Simulation summary

## TiSnTaS6 (No. 156)
DFT (LDA) results
density of states within about 0.2 eV of the Fermi level: 0.323 states/eV per atom

## NiInGe (No. 216)
LAK results
density of states within about 0.2 eV of the Fermi level: 0.385 states/eV per atom
mean Fermi velocity: 8.275 10⁵ m/s

## LaGa3 (Pmmn)
rev-vdW-DF2 results
density of states within about 0.2 eV of the Fermi level: 0.279 states/eV per atom

## Zr3RuCd2 (P4/mmm), on the lattice of Ti3RuCd2
DFT-r2SCAN results
density of states within about 0.2 eV of the Fermi level: 0.784 states/eV per atom

## Mg2Sc6NO (No. 225)
MS0 results
remark: doubtful: the average over energy may be far from the value at the Fermi level itself, and can even change the other way
density of states within about 0.2 eV of the Fermi level: 0.439 states/eV per atom

## Ti2Zn2NiCuAl2 (No. 115)
DFT-HSE06 results
density of states within about 0.2 eV of the Fermi level: 0.370 states/eV per atom

## MoRuAg (I4mm)
DFT (LDA) results
density of states within about 0.2 eV of the Fermi level: 0.725 states/eV per atom
mean Fermi velocity: 4.338 10⁵ m/s

## Nb3Au2 (No. 139), +2.4% (001) biaxial strain, out-of-plane dimension fixed
DFT-PBEsol results
density of states within about 0.2 eV of the Fermi level: 0.686 states/eV per atom
energy relative to the unstrained cell: 25.39 meV/atom
mean in-plane stress, positive in tension: 9.227 GPa

## TiCr5 (No. 12), -2.4% (010) biaxial strain, out-of-plane dimension fixed
r2SCAN+rVV10 results
density of states within about 0.2 eV of the Fermi level: 0.593 states/eV per atom

## RuNi3Ge2 (No. 99)
HISS results
density of states within about 0.2 eV of the Fermi level: 0.276 states/eV per atom

## RhCu (No. 221)
DFT-r2SCAN results
density of states within about 0.2 eV of the Fermi level: 0.771 states/eV per atom
mean Fermi velocity: 4.394 10⁵ m/s
spin polarisation near the Fermi level: -63.84 %
largest spin moment on one atom: 0.992 μB

## MnCu4In (No. 216)
DFT-r2SCAN results
density of states within about 0.2 eV of the Fermi level: 0.322 states/eV per atom
spin polarisation near the Fermi level: 25.94 %
largest spin moment on one atom: 4.303 μB
measured: MnCu4In (P63mc): ordered moment 4.5 μB (for Mn, at 22 K, by neutron diffraction)